{"formula": "HfTiOS", "sg": "P-3m1", "xc": "DFT-r2SCAN", "cell volume per atom [Å3/atom]": 13.3}
{"formula": "cubic InN", "case": "-4.5% biaxial strain in the (110) plane", "xc": "HSE12s", "calculated band-gap energy [eV]": 0.68, "observed": "unstrained InN (zincblende, F-43m): band gap = 0.61 eV (direct)"}
{"formula": "TaGe2", "sg": "P6222", "case": "+0.75% shear strain between [0001] and [1-100]", "xc": "HSEsol", "calculated band-gap energy [eV]": 0.00, "observed": "unstrained TaGe2 (C40, P6222): band gap = 0 eV (a metal, no gap)"}
{"formula": "TiO", "sg": "P-6m2", "xc": "DFT-PBEsol", "cell volume per atom [Å3/atom]": 9.4, "observed": "TiO (Fm-3m): volume = 9.11 Å³/atom (diffraction)"}